Computed values

PBEsol gives wurtzite BP (+0.8% uniaxial strain parallel to [0001]) a lowest optical phonon at the zone centre (negative if imaginary) of 211.8 cm⁻¹, a mean lattice thermal conductivity at 300 K of 427.4 W/(m K), a lattice thermal conductivity across the c axis at 300 K of 460.6 W/(m K), a lattice thermal conductivity along the c axis at 300 K of 361.1 W/(m K) and a mean lattice thermal conductivity at 300 K with a single isotope of each element of 467.7 W/(m K). In the lab, unstrained BP (F-43m) shows a thermal conductivity of 350 W/(m K) (300 K). In the lab, unstrained BP (zincblende, F-43m) shows a thermal conductivity of 4.6 W/(cm K), or 460 W/(m K).

r2SCAN predicts that monoclinic zirconium titanium niobium nitride (Zr3Ti2NbN6) [C2/m, No. 12] has a density of 6.832 g/cm³, a mean distance to the nearest neighbour of 2.194 Å, a lattice constant a of 9.952 Å, a lattice constant b of 4.464 Å, a lattice constant c of 6.301 Å and a β of the conventional cell of 108.4 °.

r2SCAN predicts that PtZn [P4/nmm] has a resistivity times mean free path, ρλ (in the basal plane) of 8.188 10⁻¹⁶ Ω m² and a resistivity times mean free path, ρλ (along c) of 17.29 10⁻¹⁶ Ω m².

MACE-MPA-0+D3(BJ) (machine-learned potential) gives cubic magnesium cadmium oxide (MgCd3O4) [P-43m, No. 215] (+1.5% uniaxial strain parallel to [110]) a volume of 15.3 Å³ per atom.

r2SCAN+rVV10 predicts that orthorhombic nickel telluride (Ni2Te) [Cmcm, No. 63] (+1.5% biaxial (010) strain at constant perpendicular cell length) has a calculated band gap of 0.00 eV.

r2SCAN gives Mg2Cd3S4Se [R3m] (+0.75% biaxial strain in the (10-10) plane) an energy relative to the unstrained cell of 0.715 meV/atom and a mean in-plane stress, positive in tension of 0.610 GPa.

GFN1-xTB (tight binding) gives tetragonal Ag2TeI4 [I4/m, No. 87] (+0.8% biaxial strain parallel to (100)) a lowest optical phonon at the zone centre (negative if imaginary) of 37.19 cm⁻¹.

HSE06+D3 predicts that TeAsBr [P3m1] (on the lattice of TeAsCl) (remark: without LO-TO splitting) has a highest zone-center phonon of 250 cm⁻¹.

optB86b-vdW gives tetragonal barium silver oxide (BaAg2O2) [I41/amd, No. 141] (remark: doubtful: it includes the strain energy of another functional's geometry) a formation energy of -1.30 eV per atom.

PBEsol gives monoclinic In8P5Sb3 [Pm, No. 6] a volume of 28.5 Å³ per atom.

LDA predicts that orthorhombic Mg-Zr-Co compound MgZrCo [Cmcm, No. 63] (pressurized to 6 GPa) has a density of states within about 0.2 eV of the Fermi level of 0.609 states/eV per atom.

r2SCAN predicts that rhombohedral niobium aluminum carbide (Nb2AlC) [R3m, No. 160] has a resistivity from phonons at 300 K (in the basal plane) of 11.38 μΩ cm, a resistivity from phonons at 300 K (along c) of 65.85 μΩ cm, an electron-phonon coupling constant λ of 0.343 and an electrons' mean free path at 300 K of 9.057 nm. Experimentally, Nb2AlC (211 MAX phase, P63/mmc) has a resistivity of 39 μΩ cm (300 K). Experimentally, Nb2AlC (P63/mmc) has a resistivity of 29 μΩ cm (300 K).

HSE06 predicts that hexagonal diamond Si [P63/mmc] (+3% shear strain between [1-100] and [0001]) (remark: without LO-TO splitting) has a highest zone-center phonon of 524 cm⁻¹. In the lab, unstrained Si (4-layer polytype, P63/mmc) shows a highest zone-centre phonon of 516 cm⁻¹ (powder, Raman at room temperature).

LDA gives cubic Ca-Al-La compound CaAl2La [Fm-3m, No. 225] a volume of 24.8 Å³ per atom.

DD-r2SCANH gives geikielite (MgTiO3) [R-3] (-4.5% uniaxial strain along [0001], other dimensions held) a calculated band gap of 5.87 eV. Measurements on unstrained MgTiO3 (geikielite, R-3) find a band gap of 3.7 eV.

PBEsol predicts that orthorhombic rubidium mercury gold sulfide (RbHgAuS2) [Cmme, No. 67] (remark: without LO-TO splitting) has a highest zone-center phonon of 336 cm⁻¹.